Simulation summary

Q: What does hybrid DFT (HSE06) give for the (110) surface of Ti2MoAl in P4/mmm (9.1 Å film)?
A: The electron work function is 4.71 eV.

Task: estimate the vdW-DF3-opt1 result for Sr3SSe2 in P-3m1 (remark: doubtful: it includes the strain energy of another functional's geometry).
Answer: formation energy -2.25 eV per atom

Task: estimate the DFT (PBEsol) result for Ni on a lattice site in bct In (1 of 32 replaced) (remark: doubtful: the k-mesh, or the interpolation on it, may be too coarse).
Answer: lattice parameter along the a axis 3.150 Å and lattice parameter c 5.068 Å

Q: What does MACE-MPA-0 (machine-learned potential) give for Ni6Co2Cu3Al in Immm?
A: The average volume per atom is 11.3 A^3/atom.

Q: What does hybrid DFT (HSE06) give for Mg-site Be in MgZnSi2P4 in I-4 (1 of 5 replaced)?
A: The computed maximum gap around the Fermi energy is 2.022 eV and the computed E_gap (HOMO-LUMO) is 2.022 eV.

Task: estimate the PBEsol+D3(BJ) result for Sb substituting for Te (4-fold site) in AuInTe2 in P21 (1 in 16) (remark: doubtful: it includes the strain energy of another functional's geometry).
Answer: substitution energy 0.49 eV

Q: What does WC give for the (110) face of ordered In0.5Al0.5P in I-42d (4.0 Å thick film) (remark: doubtful: it includes the strain energy of another functional's geometry)?
A: The E_surf is 0.73 J/m^2.

Q: What does DFT (r2SCAN) give for Al3GaNPAs2 in Cm?
A: The Hill-averaged shear modulus GH is 58.30 GPa, the E_VRH is 146.2 GPa, the energy relative to the composition-weighted average of Ga4NPAs2 and Al4NPAs2 in their I-42m forms is -2.269 meV/atom, the ν (Hill average) is 0.254, the empirical-model Hv is 8.803 GPa and the aggregate compressional wave velocity VP is 6.749 km/s.

Q: What does hybrid DFT (HSE06) give for Si-site In in chalcopyrite MgSiAs2 (1 of 16 replaced)?
A: The computed maximum gap around the Fermi energy is 1.712 eV and the computed E_gap (HOMO-LUMO) is 0.000 eV.
Experimentally, undoped MgSiAs2 (I-42d) has an optical gap of 1.83 eV (at an unstated temperature).

Task: estimate the rVV10 result for a sheet of DySBr in Pmmn (1 monolayer).
Answer: conduction band minimum below the vacuum level 6.34 eV

Q: What does EV93 give for a neutral Ni vacancy (site 4 of 5) in PtPd2Ni5 in Pmm2 (32-atom cell)?
A: The D(E) averaged from about 0.4 eV below to about 0.4 eV above EF is 1.359 states/eV per atom, the spin polarization around the Fermi energy is -63.75 %, the total spin magnetic moment of the cell is 18.34 Bohr magnetons and the max. atomic spin moment ms is 0.835 Bohr magnetons.

Q: What does r2SCAN+rVV10 give for Be substituting for Si (site 2 of 2) in FeSi2 in Cmce (1 in 16)?
A: The total spin magnetic moment of the cell is 1.967 Bohr magnetons and the max. atomic spin moment ms is 1.256 Bohr magnetons.

Q: What does DFT (r2SCAN) give for the (110) surface of La3AuZn2 in P4/mmm (10.5 Å film)?
A: The D(E) averaged from about 0.2 eV below to about 0.2 eV above EF is 0.808 states/eV per atom.

Q: What does PET-OMat-S (machine-learned potential) give for Zn-site Ga in Ta4ZnC2P in P-6m2 (1 of 4 replaced)?
A: The substitution energy is -0.61 eV.

Q: What does hybrid DFT (HSE06) give for the (001) face of AgPbAsS3 in P21/c (10.8 Å thick film)?
A: The computed energy band gap is 2.44 eV.

Task: estimate the AM05 result for a neutral N vacancy in LaAuN in P4/nmm (24-atom cell).
Answer: D(E) averaged from about 0.4 eV below to about 0.4 eV above EF 0.307 states/eV per atom